crystal & space group & system & functional & remark & result & experiment \\
\hline
Ga$_3$InSe$_3$S & P3m1, No. 156 & - & vdW-DF-cx & - & hole eff. mass (directional harmonic avg.) 0.188 m_0 & - \\
germanium nitride & Fd$\bar{3}$m, No. 227 & lattice fixed to that of Si$_3$N$_4$ & GLLB-SC & - & hole eff. mass (directional harmonic avg.) 0.911 m_0 & - \\
perovskite potassium zinc fluoride & - & -1% strain applied along the [001] axis & PBE & doubtful & hole eff. mass (directional harmonic avg.) 1.104 m_0 & - \\
MgZn3O4 & Cc & -2% biaxial strain in the (001) plane & GLLB-SC & - & hole eff. mass (directional harmonic avg.) 0.985 m_0 & - \\
cubic lead titanate & - & - & WC & - & hole eff. mass (directional harmonic avg.) 0.401 m_0 & - \\
wurtzite InP & P63mc & -3% biaxial strain in the (11-20) plane & PBEsol & - & hole eff. mass (directional harmonic avg.) 0.169 m_0; strain-induced change in total energy 18.11 meV/atom; average in-plane normal stress (+ tensile, − compressive) -3.673 GPa & InP (P63mc): hole mass 0.25 m_e (nanostructure, in the basal plane, magneto-photoluminescence up to 29 T) \\
Ni$_2$MgO$_3$ & P$\bar{3}$m1, No. 164 & -3% isotropic strain within the (0001) plane & WC & doubtful & hole eff. mass (directional harmonic avg.) 1.260 m_0 & - \\
NbTaLi$_2$O$_6$ & C2, No. 5 & +1% isotropic strain within the (100) plane & r²SCAN & - & hole eff. mass (directional harmonic avg.) 1.502 m_0; strain-induced change in total energy 0.792 meV/atom; average in-plane normal stress (+ tensile, − compressive) 1.364 GPa & - \\
SnGeSiN$_4$ & Pm, No. 6 & +1% strain applied along the [100] axis & PBEsol & doubtful & hole eff. mass (directional harmonic avg.) 2.636 m_0 & - \\
BST50 & Pm, No. 6 & +1.6% isotropic strain within the (100) plane & rVV10 & - & hole eff. mass (directional harmonic avg.) 1.216 m_0 & - \\
K5PS4Cl2 & Amm2 & - & PBEsol & - & hole eff. mass (directional harmonic avg.) 2.614 m_0 & - \\
ordered WS$_{1.5}$Te$_{0.5}$ & P3m1, No. 156 & - & LDA & - & hole eff. mass (directional harmonic avg.) 0.779 m_0 & - \\